Computed values

formula  symmetry  system  method  remark  result  experiment
hexagonal close-packed aluminium  -  +1.6% strain along the [0001] axis, no transverse cell relaxation  LDA  -  DOS near EF (about ±0.2 eV) 0.423 states/eV per atom; avg. Fermi velocity vF 14.74 10⁵ m/s  -
lead tetroxide  Pbam  biaxial ε∥ = -1%, (001) plane  HSE12s  -  calculated lowest direct bandgap 2.713 eV; hole effective mass (harmonic mean over directions) 0.596 mₑ  -
Zr₃NbAl₂C₂  P-6m2  -  WC  -  DOS near EF (about ±0.4 eV) 0.418 states/eV per atom  -
Sn₄PbSe₅  I4/m  +2.4% strain along the [100] axis, no transverse cell relaxation  PBEsol  -  E(ε) − E(0) 5.486 meV atom⁻¹; uniaxial stress (+ tensile, − compressive) 2.656 GPa  -
Mn₂Pd₃Ni  C2/m  [010] axis strained uniaxially by -1.6%  PBEsol  -  cell volume per atom 13.6 Å³ per atom  -
ZrPt2SSe5  Cm  -  HSE06+D3  -  average Zr-site bond length (6 nearest neighbors) 2.636 Å  -
zirconium silicon sulfide  P4/nmm  biaxial ε∥ = -1%, (110) plane  PBEsol  without LO-TO splitting  highest optical phonon frequency at Γ 388 cm-1  unstrained ZrSiS (tetragonal PbFCl-type, P4/nmm): highest zone-centre phonon = 347 cm⁻¹ (single crystal, 300 K, Raman spectroscopy)
PbZnSTe  I-4m2  with the lattice vectors of PbCdSTe  r2SCAN  -  DOS near EF (about ±0.2 eV) 0.060 states/eV per atom  -